DFT results

DFT-r2SCAN predicts that tetragonal Li3Hg2In3S8 (P-4) has a volume of 23.6 Å³ per atom. MVS predicts that L12 Fe3Ge has a density of states within about 0.4 eV of the Fermi level of 0.454 states/eV per atom, a spin polarisation near the Fermi level of -14.83 % and a largest spin moment on one atom of 2.696 μB. Measurements on it find an ordered moment of 2.2 μB (for Fe, by magnetisation measurements). GAM predicts that the (100) face of tetragonal BaCoSi (P4/nmm) (7.8 Å thick) (remark: doubtful: it includes the strain energy of another functional's geometry) has a surface energy of 0.78 J/m². DFT-PBEsol predicts that rhombohedral CoPd3Ni3 (R3m) has a density of states within about 0.2 eV of the Fermi level of 1.433 states/eV per atom, a spin polarisation near the Fermi level of -65.74 % and a largest spin moment on one atom of 1.819 μB. DFT-HSE06 gives the (11-20) face of trigonal MoAlN2 (P3m1) (9.0 Å thick) a density of states within about 0.2 eV of the Fermi level of 0.202 states/eV per atom. DFT-PBEsol predicts that CePd2Al2 (Cmme) has a largest spin moment on one atom of 0.447 μB, a density of states within about 0.4 eV of the Fermi level of 2.039 states/eV per atom and a spin polarisation near the Fermi level of 38.52 %. DFT-HSE06 gives Y5ScP2As3Sb (Cm) a volume of 24.1 Å³ per atom. DFT-HSE06 gives a P dopant on a N site in tetragonal CaRuBN (P4/nmm) (1/8 substitution) a density of states within about 0.4 eV of the Fermi level of 0.245 states/eV per atom.